Calculated properties

crystal, space group, system, theory, atomic volume [Å^3/atom], lab value
In2AlGa2P4As, Cm, -, HSE06, 23, -
rock salt yttrium mononitride, -, -, r²SCAN, 15, volume 14.65 Å³/atom (diffraction)
Cd3ZnSe2Te2, R3m, -, LDA, 28, -
SnPt4S10, C2/m, at 3 GPa, r²SCAN+D3(BJ), 18, -
double perovskite Ba2CdWO6, -, -, PBEsol, 14, -
RbPdAu3C6N6, P312, -, r²SCAN, 20, -
KNa2VSe4, I-42m, -, PET-OMat-S+D3(BJ) (machine-learned potential), 28, -
RbBrCl2, R-3m, -, r²SCAN, 31, -